DFT results

VW in Cmmm | DFT-PBE | mean density of states in a window of roughly ±0.2 eV centred on EF: 0.863 states/eV per atom | Fermi-surface average of vF: 5.050 10⁵ m/s
beta-Si3N4 in P63/m, Ga substituting for Si, 8.33% Ga | PBE+D4 (remark: doubtful) | net μ_spin per cell: 0.000 Bohr magnetons | largest atomic spin magnetic moment: 0.000 Bohr magnetons
CoFe, thin film exposing the (110) face, approximately 10 Å thick | DFT-PBEsol | magnetic moment: 2.24 μB per atom
GeSb₂Te₄ (GST-124) in R-3m | DFT-PBEsol | mean density of states in a window of roughly ±0.4 eV centred on EF: 0.436 states/eV per atom
tetragonal WSi2 in I4/mmm, (001) surface, 7.8 Å film | DFT-r2SCAN | mean density of states in a window of roughly ±0.2 eV centred on EF: 0.462 states/eV per atom
SnBiSbTe4, As substituting for Te (next to 3 Bi and 3 Sn) in a sheet, 1 in 16 | DFT-PBE (remark: doubtful: the moment doesn't fit the electron count, so bands are partly filled on this k-mesh) | net μ_spin per cell: 0.804 Bohr magnetons | largest atomic spin magnetic moment: 0.077 Bohr magnetons
LuIn2GaO6 in R3, neutral Ga vacancy, 40-atom cell, from the pure elements | DFT-PBE | defect formation enthalpy ΔHf: 9.26 eV
CoNi3Pd4 in R-3m, neutral Ni-on-Co antisite, 32-atom cell, from the pure elements | SevenNet-l3i5 (machine-learned potential) | defect formation enthalpy ΔHf: -0.11 eV
rock-salt barium monotelluride, (110) surface, 14.7 Å slab | PET-MAD-S 1.6 (machine-learned potential) | E_surf: 0.58 J/m2
TeS₃ in Im-3m | DFT-PBE | atomic volume: 21.0 Å³ per atom
Li₄CaMgSi₂ in R3m | PET-OMat-S (machine-learned potential) | lowest zone-centre optic mode frequency (negative when imaginary): 109.4 cm⁻¹
ScAlGa₆O₁₂ in P1 | DFT-r2SCAN (remark: doubtful: the cell and its end members may not have kept one structure) | mixing enthalpy with respect to Cm ScGa₃O₆ and Cm AlGa₃O₆: 5.613 meV atom⁻¹
Fe₄Co₃NiAl₈ in Pm-3m | EAM (force field) | K0: 115 GPa
TiWO4 in P-421m, (001) surface, 11.6 Å film | DFT-PBE | Fermi-level density of states: 0.514 states/eV per atom
CoSi₂ (cobalt disilicide) in P4/mmm, (110) surface, 7.6 Å slab | DFT-PBEsol | magnetic moment: 0.00 μB per atom
t-platinum dibismuthide | DFT-PBE | unit-cell parameter a: 6.672 Å | c-axis length: 6.327 Å [measured: a = 6.571, c = 6.159 Å (trigonal layered, single crystal)]
Al₃NP₂ in P3m1, (11-20) surface, 3.6 Å slab | PBE+D3(BJ) | ionization potential (IP): 5.88 eV
alpha-argentic fluoride | r²SCAN+D3(BJ) | mean density of states in a window of roughly ±0.4 eV centred on EF: 0.515 states/eV per atom
InS in P63/mmc | DFT (LDA) | calculated Eg^dir: 0.608 eV [measured: InS (Pnnm): smallest direct gap = 2.44 eV (single crystal, 300 K, optical measurements)]
AgCuAs2S2 in Pmn21, (100) surface, 3.9 Å film | DFT-PBE | ionization potential (IP): 5.11 eV
2H-SiC in P63mc, (10-10) surface, 8.0 Å film, hydrogen-capped | DFT-r2SCAN | calculated bandgap energy: 3.37 eV [measured: bulk SiC (2H, P63mc): band gap = 3.3 eV (indirect)]
Ru3Ga in P63/mmc, Si substituting for Ga, 1 in 6 | SevenNet-0 (machine-learned potential) | substitution energy: -0.68 eV
Zn₃CdS₄ in P-43m | DFT-r2SCAN (remark: doubtful: it includes the strain energy of another functional's geometry) | mixing enthalpy with respect to F-43m CdS and F-43m ZnS: 17.36 meV atom⁻¹
alpha-germanium(II) telluride in R3m, (11-20) surface, 16.9 Å slab | DFT-PBEsol | ionization potential (IP): 4.72 eV